Computed values

Crystal & Space group & Theory & V/N [Å³ per atom] & measured \\
\hline
trigonal MoNb$_4$Ti & P-3m1 & r²SCAN & 17.3 & - \\
monoclinic Cu$_4$GeS$_4$ & P2$_1$/c & r²SCAN & 17.4 & - \\
tetragonal NiBaSe$_2$ & P4/nmm & r²SCAN & 25.2 & - \\
triclinic NiAg$_2$GeS$_4$ & P1 & r²SCAN & 20.8 & - \\
tetragonal AmCsS$_4$ & P4/nbm & r2SCAN+rVV10 & 25.9 & - \\
C3H10BaNO9P3 & P-1, #2 & r2SCAN+rVV10 & 9.9 & volume 10.11 Å³/atom (293 K, diffraction) \\
Tl2(SeH)Cl & P21/m & r2SCAN+rVV10 & 25.8 & - \\
VMoF6 & Fm-3m & r2SCAN+U & 15.9 & - \\
Cs3Pu2ZrS6 & C2/m & r2SCAN+rVV10 & 28.4 & - \\
KBa2Nb3O10 & P4/mmm & r²SCAN & 15.3 & - \\
ScCo2ZnGe2 & P-3m1 & r²SCAN & 14.4 & - \\
trigonal PdLi$_2$K$_3$F$_9$ & P-3m1 & r²SCAN & 13.4 & - \\